Calculated properties

SnZrCl6 [R-3] by HSEsol -> lowest zone-centre optic mode frequency (negative when imaginary) 48.43 cm⁻¹
ordered AlAs0.2Sb0.8 [I-4m2] by GGA-PBEsol -> theoretical minimum vertical band gap 0.864 eV
YZrSn [P4/nmm] by r²SCAN+rVV10 -> theoretical energy band gap 0.00 eV
PtCdAg2 [P4mm] by GGA-PBEsol -> ⟨ρλ⟩ (orientational average) 10.60 10⁻¹⁶ Ω m², ρλ perpendicular to the c-axis 10.32 10⁻¹⁶ Ω m², c-axis resistivity–mean free path product 11.20 10⁻¹⁶ Ω m², Poisson's ratio (Voigt–Reuss–Hill average) 0.356, aggregate compressional wave velocity VP 3.849 km/s, polycrystalline transverse sound velocity 1.821 km/s
CuPtAl2 [Cmmm] by GGA-PBEsol (remark: doubtful: it relaxed to a cell whose proportions differ from the given one's by over 8%) -> density of states N(E) averaged over approximately EF ± 0.2 eV 0.249 states/eV per atom, average band velocity magnitude at EF 10.46 10⁵ m/s, VRH shear modulus G 49.05 GPa, isotropic Young's modulus in the Voigt–Reuss–Hill (VRH) scheme 134.0 GPa, free-carrier plasma energy averaged over all directions 7.439 eV, intraband plasma frequency ωp (E ∥ ab) 7.156 eV
In2Al2P3Sb [R3m] by mBEEF -> hole effective mass mh* harmonically averaged over directions 0.273 m₀
Mn2FeNi [Pmm2] by MACE-MPA-0 (machine-learned potential) (remark: without LO-TO splitting) -> maximum zone-center phonon frequency (no LO-TO splitting) 246 cm⁻¹
BaPdTe [F-43m] by HSE06 hybrid DFT -> theoretical energy band gap 1.44 eV
CoNi2MgC [P4/mmm] by WC -> density of states N(E) averaged over approximately EF ± 0.4 eV 0.653 states/eV per atom
YPdZnSi2 [I-4m2] by MACE-MPA-0 (machine-learned potential) -> mean atomic volume 17.1 A^3/atom
cubic spinel Zn2GeO4 [Fd-3m] by HSE06 hybrid DFT -> theoretical minimum vertical band gap 3.470 eV; vs expt.: Zn2GeO4 (R-3): band gap 4.68 eV
LuTi2InC [P4/mmm] by HSE06 hybrid DFT -> lowest zone-centre optic mode frequency (negative when imaginary) 97.98 cm⁻¹
Au4Li [I4/mmm] by HSE06 hybrid DFT -> theoretical energy band gap 0.00 eV
EuLaPd2Sb2 [P-3m1] by HSE06 hybrid DFT -> single-crystal elastic constant C13 33.27 GPa, single-crystal elastic constant C33 82.10 GPa, single-crystal elastic constant C44 30.26 GPa, largest single-site spin moment (m_max) 6.985 μ_B, Poisson's ratio (Voigt–Reuss–Hill average) 0.313, aggregate compressional wave velocity VP 3.694 km/s
Zr2CrAu [Fm-3m] by SCAN -> theoretical energy band gap 0.00 eV
Co2AlSi [Fm-3m], +1.6% biaxial strain in the (110) plane by PBEsol+DMFT -> maximum long-time d-shell magnetic moment in the paramagnetic phase 0.310 μ_B, largest instantaneous d-shell moment m_inst 1.330 μ_B, ratio of the quasiparticle effective mass to the band mass 1.626
NbAuAl2 [P4/mmm] by optB88-vdW -> single-crystal elastic constant C13 100.8 GPa, single-crystal elastic constant C33 203.2 GPa, single-crystal elastic constant C44 62.39 GPa, Poisson's ratio (Voigt–Reuss–Hill average) 0.310, aggregate compressional wave velocity VP 5.061 km/s, polycrystalline transverse sound velocity 2.655 km/s
AgAlGeS4 [I-4] by r²SCAN+D3(BJ) (remark: doubtful: it includes the strain energy of another functional's geometry) -> E_f -0.75 eV/atom
BeZnSe2 [Pmc21] by r2SCAN meta-GGA -> mean atomic volume 19.8 A^3/atom
Ni2Si3 [P63/mmc], on the lattice of Pt2Si3 by r2SCAN meta-GGA -> density of states N(E) averaged over approximately EF ± 0.2 eV 0.337 states/eV per atom
3R-tungsten(IV) sulfide [R3m], +1% uniaxial strain along [11-20], other dimensions held by r²SCAN+D3(BJ) -> E_strained − E_unstrained 1.336 meV atom⁻¹, stress along the uniaxial loading direction (positive for tension) 2.493 GPa
CdHgBe2Te4 [P3m1] by r2SCAN meta-GGA -> hole effective mass mh* harmonically averaged over directions 0.251 m₀
Hf2CTe [R-3m] by r²SCAN-L -> mean atomic volume 17.8 A^3/atom
Au4Si [I-42m] by r2SCAN meta-GGA -> density of states N(E) averaged over approximately EF ± 0.2 eV 0.104 states/eV per atom
RbBrF2 [P63/mmc] by HSE06 hybrid DFT (remark: without LO-TO splitting) -> maximum zone-center phonon frequency (no LO-TO splitting) 513 cm⁻¹
ordered GeS0.2Se0.4Te0.4 [R3m] by r2SCAN meta-GGA (remark: without LO-TO splitting) -> maximum zone-center phonon frequency (no LO-TO splitting) 242 cm⁻¹
ZrV2N [P4/nmm], on the lattice of ZrTa2N by WC -> theoretical energy band gap 0.00 eV
Al6PAs5 [C222] by r2SCAN meta-GGA -> mean atomic volume 22.5 A^3/atom
TaZrCrRu [P4mm] by BEEF-vdW -> mean atomic volume 16.3 A^3/atom
GaB2N2P [I-4m2], -1.2% biaxial strain in the (001) plane by GGA-PBEsol -> (001) out-of-plane strain 0.780 %
PdCd [Pm-3m] by HSEsol -> mean atomic volume 16.5 A^3/atom; vs expt.: PdCd (P4/mmm): volume 16.64 Å³/atom (diffraction)
Ga2AlAs3 [P3m1] by r2SCAN meta-GGA -> mean atomic volume 22.8 A^3/atom